First-principles data

LiO8 in Cm, monoclinic
functional: rev-vdW-DF2
atomic volume: 10.6 Å³ per atom

MgRu2Ge2 in I4/mmm, tetragonal
functional: optB88-vdW
density of states N(E) averaged over approximately EF ± 0.2 eV: 0.232 states/eV per atom

In2Ga2AsSbP2 in Pm, at 0.5 GPa
functional: HSE06 hybrid DFT
lattice parameter a: 6.800 angstrom
lattice parameter b: 4.160 angstrom
unit cell dimension c: 7.200 angstrom
ρ_calc: 5.118 g/cm^3
average distance from each atom to its closest neighbor: 2.460 angstrom
min. Ga–1NN distance: 2.349 angstrom

YCuAu2 in I4/mmm, tetragonal
functional: HSE06 hybrid DFT
calculated band gap Eg: 0.00 eV

Hf8In in I4/mmm, tetragonal
functional: rev-vdW-DF2
density of states N(E) averaged over approximately EF ± 0.4 eV: 0.969 states/eV per atom

CaPt3B in P-6m2, hexagonal
functional: DFT (PBEsol)
room-temperature resistivity: 8.0 μΩ·cm

PtSiS in Pca21, orthorhombic
functional: DFT (PBEsol)
lowest zone-centre optic mode frequency (negative when imaginary): 117.0 cm^-1
lattice thermal conductivity (κxx + κyy + κzz)/3 at 300 K: 35.81 W/m-K
orientation-averaged phonon thermal conductivity at 300 K for isotopically pure material: 36.72 W/m-K

Ca4N2HCl in R-3m, rhombohedral
functional: PET-MAD-S 1.6 (machine-learned potential)
C44: 37.31 GPa
isotropic Poisson ratio (VRH): 0.197
longitudinal sound velocity vl (polycrystalline): 5.942 km/s
aggregate shear-wave velocity VS: 3.651 km/s
ΘD (elastic): 462.3 K

cubic perovskite BaNbO3 in Pm-3m, cubic
functional: PBEsol+DMFT
maximum dynamically screened moment of a d shell in the paramagnetic state: 0.202 μB
largest instantaneous d-shell moment m_inst: 1.488 μB
quasiparticle mass enhancement: 1.254

LiAgCl2 in I-42d
functional: PBE0
calculated band gap Eg: 4.84 eV

HfTaSe2Te2 in P2/m
functional: rVV10
bulk modulus K: 34 GPa

Hf2W3VC6 in P3m1, trigonal
functional: PET-OMAD-S (machine-learned potential)
C44: 204.5 GPa
isotropic Poisson ratio (VRH): 0.279
longitudinal sound velocity vl (polycrystalline): 6.022 km/s
aggregate shear-wave velocity VS: 3.336 km/s
ΘD (elastic): 503.8 K

ordered Sr0.5Ca0.5Sb2 in P-1, triclinic
functional: DFT (PBEsol)
average nearest-neighbor distance around Ca (CN = 10): 3.386 angstrom

Ti6BSi2 in P-62m
functional: HSE06 hybrid DFT
remark: doubtful: it includes the strain energy of another functional's geometry
heat of formation: -0.74 eV atom⁻¹

CoBiTe in Pmn21
functional: r2SCAN+rVV10
atomic volume: 22.0 Å³ per atom

SrPbO3 in R-3, rhombohedral
functional: r2SCAN meta-GGA
static dielectric constant κ: 12.3

TaNiP in P-6m2, hexagonal, lattice fixed to that of HfNiP
functional: DFT-LDA
density of states N(E) averaged over approximately EF ± 0.2 eV: 0.175 states/eV per atom
mean Fermi speed: 3.460 10⁵ m/s
maximum atom-resolved spin moment: 0.000 μB

Au4CaSb2 in R-3m, rhombohedral
functional: DFT (PBEsol)
atomic volume: 21.5 Å³ per atom

In3Ga2P5 in R3m
functional: r2SCAN meta-GGA
heat of formation: -0.40 eV atom⁻¹

ZrPd6Sb in P4/mmm, tetragonal
functional: DFT (PBEsol)
room-temperature resistivity: 43.6 μΩ·cm

PtSeSO8 in Cm, monoclinic, -0.8% (010) biaxial strain
functional: r2SCAN+D3(BJ)
remark: without LO-TO splitting
highest-frequency Γ mode without LO–TO splitting: 1349 cm^-1

HgCd2S2Se in R3m, rhombohedral
functional: DFT (PBEsol)
C44: 13.59 GPa
isotropic Poisson ratio (VRH): 0.374
longitudinal sound velocity vl (polycrystalline): 3.599 km/s
aggregate shear-wave velocity VS: 1.615 km/s
ΘD (elastic): 182.9 K

Al3AsSb2 in P3m1, trigonal
functional: PET-MAD-S 1.6 (machine-learned potential)
lowest zone-centre optic mode frequency (negative when imaginary): 48.97 cm^-1
lattice thermal conductivity (κxx + κyy + κzz)/3 at 300 K: 31.95 W/m-K
phonon thermal conductivity κph in the plane normal to c at 300 K: 34.33 W/m-K
c-axis κ_lat at 300 K: 27.18 W/m-K
orientation-averaged phonon thermal conductivity at 300 K for isotopically pure material: 32.52 W/m-K

MgMoO4 in C2/c, monoclinic
functional: MACE-MPA-0 (machine-learned potential)
atomic volume: 11.7 Å³ per atom
experiment: MgMoO4 (C2/m): volume = 13.23 Å³/atom (293 K, diffraction)